Calculated properties

alpha-quartz SiO2 in P3221, +1% uniaxial strain along [11-20]
functional: PET-MAD-S 1.6 (machine-learned potential)
E(ε) − E(0): 0.315 meV per atom
uniaxial tensile stress (negative in compression): 0.784 GPa

SrBiFeMnO6 in No. 146, -4.5% strain applied along the [0001] axis
functional: PBE
volume: 11.8 A^3/atom

HfZr2In in Fm-3m
functional: PET-OMat-S (machine-learned potential)
softest optical mode frequency at q = 0 (negative if unstable): 102.2 cm-1

Al4PAs2Sb in No. 156
functional: PBEsol
remark: without LO-TO splitting
highest phonon wavenumber at q = 0 (without LO–TO splitting): 429 cm-1

3C-silicon carbide, +1.5% strain applied along the [110] axis
functional: Vashishta (force field)
E(ε) − E(0): 2.361 meV per atom
uniaxial tensile stress (negative in compression): 4.834 GPa

TaNbCo6 in P-6m2, -2.4% biaxial strain in the (0001) plane
functional: PBE
density of states within about 0.2 eV of the Fermi energy: 0.924 states/eV per atom

FeRhPtAl in No. 47
functional: r2SCAN+rVV10
density of states within about 0.2 eV of the Fermi energy: 0.608 states/eV per atom
average Fermi velocity: 3.325 10⁵ m/s
spin polarization around the Fermi energy: -72.76 %
largest single-site spin moment (m_max): 3.258 μB

Ge2SbGaTe5 in No. 156
functional: r2SCAN
remark: doubtful: it includes the strain energy of another functional's geometry
E_f: -0.07 eV per atom

TiMo in Pmm2
functional: PET-MAD-S 1.6 (machine-learned potential)
volume: 16.2 A^3/atom

TiWO5 in No. 26
functional: LDA
electron effective mass: 1.03 m_e

InGaO2, 2D sheet
functional: PBE
calculated Eg: 0.76 eV

GaB3N3As in No. 25
functional: HSE06@PBE
calculated minimum vertical band gap: 1.595 eV

BiSbS3, sheet
functional: HSE06
remark: doubtful
ionisation energy: 6.40 eV

AgIn in P2/m
functional: r2SCAN
density of states within about 0.4 eV of the Fermi energy: 0.303 states/eV per atom

CaCdZnS3 in No. 156
functional: PBE
E_f: -1.04 eV per atom

CuNbO3 in No. 167, -2% strain applied along the [11-20] axis
functional: PBE
unit-cell parameter a: 5.235 Å
c lattice constant: 14.45 Å
density: 6.042 g/cm³
average nearest-neighbor distance ⟨dNN⟩: 1.990 Å
minimum first-shell coordination distance d_min of O: 1.980 Å
longest center-to-vertex distance in the O coordination polyhedron: 2.023 Å

cadmium sulfide (CdS), 2D sheet
functional: PBEsol
remark: without LO-TO splitting
highest phonon wavenumber at q = 0 (without LO–TO splitting): 221 cm-1

Sn4Ge3 in C2/m
functional: PBE
volume: 25.5 A^3/atom

shandite-type Ni3Sn2S2, -1% (10-10) biaxial strain
functional: PBEsol
volume: 15.6 A^3/atom
expt.: unstrained Ni3Sn2S2 (R-3m): volume 16.25 Å³/atom (diffraction)

Sn2GeSiO8 in Cmmm
functional: rigid-ion Morse (force field)
softest optical mode frequency at q = 0 (negative if unstable): 54.39 cm-1

CoPtPdNi in No. 6, -1% (001) biaxial strain
functional: PBE
calculated Eg: 0.00 eV

ZrTiH2 in No. 47, +2% (010) biaxial strain
functional: PW91
calculated Eg: 0.00 eV

MoW3 in Fm-3m
functional: PBE
density of states within about 0.2 eV of the Fermi energy: 0.501 states/eV per atom
average Fermi velocity: 5.308 10⁵ m/s

ZnHgSeTe in No. 156
functional: PBE
remark: doubtful
c44: 14.27 GPa
Poisson's ratio from the Hill-averaged bulk and shear moduli: 0.342
polycrystalline P-wave velocity: 3.034 km s⁻¹
speed of sound (shear waves, polycrystal): 1.488 km s⁻¹
elastic Debye temperature θD: 160.0 K

GeSi7 in No. 6, -2.4% strain applied along the [001] axis
functional: Tersoff (force field)
volume: 20.1 A^3/atom

Cd2PF in No. 166, at 2.5 GPa
functional: PBEsol
calculated Eg: 0.00 eV

B4N3P in No. 8, strained +1.2% in shear between [010] and [100]
functional: GFN1-xTB (tight binding)
directionally averaged hole effective mass (harmonic mean): 0.545 m_e
E(ε) − E(0): 0.681 meV per atom
tangential stress: 2.447 GPa

cadmium metastannate (CdSnO3) in No. 155, at 5 GPa
functional: PBE+rVV10L+U
calculated minimum vertical band gap: 0.784 eV
expt.: CdSnO3 (Pnma) at ambient pressure: optical gap 3.0 eV (at an unstated temperature)

rutile WO2 in P42/mnm
functional: PBEsol
unit-cell parameter a: 4.955 Å
c lattice constant: 2.670 Å
density: 10.94 g/cm³
average nearest-neighbor distance ⟨dNN⟩: 1.964 Å
minimum first-shell coordination distance d_min of O: 1.964 Å
longest center-to-vertex distance in the O coordination polyhedron: 2.038 Å
expt.: WO2 (MoO2 type, monoclinic, P21/c): density 10.82 g/cm³ (X-ray)

indium monosulfide (InS) in No. 187, -1.5% (0001) biaxial strain
functional: PET-MAD-S 1.6+D3(BJ) (machine-learned potential)
softest optical mode frequency at q = 0 (negative if unstable): 20.89 cm-1

InBNSb in No. 160, +1.5% axial strain along [11-20] at fixed cross-section
functional: SevenNet-l3i5 (machine-learned potential)
E(ε) − E(0): 0.904 meV per atom
uniaxial tensile stress (negative in compression): 1.028 GPa

SbFeSe3 in No. 146, +0.8% strain applied along the [11-20] axis
functional: SevenNet-0 (machine-learned potential)
E(ε) − E(0): 0.233 meV per atom
uniaxial tensile stress (negative in compression): 0.435 GPa